[HISS+SOC] Pb6S2SeTe3 (C2/m): calculated min. direct gap = 0.403 eV
[HSE06] GaAl₂P₃ (#119), (001) in-plane biaxial strain of +2%, no out-of-plane cell relaxation: calculated min. direct gap = 2.469 eV
[HLE17] AlTaO4 (I41md): calculated min. direct gap = 2.865 eV
[GFN1-xTB (tight binding)] ordered Ge₀.₂₅Si₀.₇₅ (#160), (0001) biaxial strain, ε = +1.6%: calculated min. direct gap = 0.833 eV
[r2SCAN] LiHg₂BSe₄ (#82), (001) biaxial strain, ε = +3%: calculated min. direct gap = 0.808 eV
[HSE06] chalcopyrite ZGP (#122): calculated min. direct gap = 2.035 eV; vs experimental value: smallest direct gap = 2.39 eV (300 K, reflectance spectra)
[HSE06] SiN2 (Pa-3), -1% uniaxial strain along [111]: calculated min. direct gap = 7.346 eV
[HSE06] InGa₄P₂As₃ (#160), (0001) biaxial strain, ε = +1.2%: calculated min. direct gap = 1.260 eV, elastic strain energy = 3.400 meV per atom, average in-plane normal stress (+ tensile, − compressive) = 1.938 GPa
[AM05] cubic boron arsenide (#216), +1.5% [001] uniaxial strain: calculated min. direct gap = 3.136 eV; vs experimental value: unstrained BAs (F-43m): smallest direct gap = 4.12 eV (298 K, ellipsometry)
[HSE06] tetragonal palladium monoxide (#131), +2% [001] uniaxial strain: calculated min. direct gap = 0.874 eV, elastic strain energy = 4.014 meV per atom, σ_uniaxial (tensile > 0) = 5.088 GPa; vs experimental value: unstrained PdO (P42/mmc): optical gap = 0.8 eV (298 K, Kramers-Kronig analysis)
[HSE06] ordered Cd₀.₅Hg₀.₅Se (#115), under 8 GPa: calculated min. direct gap = 0.804 eV
[DD-RSH-CAM] MgCdTe2 (I-42d): calculated min. direct gap = 2.780 eV
[M06-2X] AlB₄N₅ (#119), (001) biaxial strain, ε = -1.5%: calculated min. direct gap = 8.272 eV
[HISS] SrCu2SiS4 (I-42m), +3.6% biaxial strain in the (001) plane: calculated min. direct gap = 2.785 eV, elastic strain energy = 12.56 meV per atom, average in-plane normal stress (+ tensile, − compressive) = 2.955 GPa; vs experimental value: unstrained SrCu2SiS4 (P31): smallest direct gap = 3.4 eV (powder, diffuse reflectance)
[revPBE0] InAlB₂N₄ (#6), -1.5% [001] uniaxial strain: calculated min. direct gap = 4.382 eV
[HSE06] ordered Cs₀.₄Li₀.₆At (#12), (100) biaxial strain, ε = +1.2%: calculated min. direct gap = 3.729 eV, elastic strain energy = 0.388 meV per atom, average in-plane normal stress (+ tensile, − compressive) = 0.141 GPa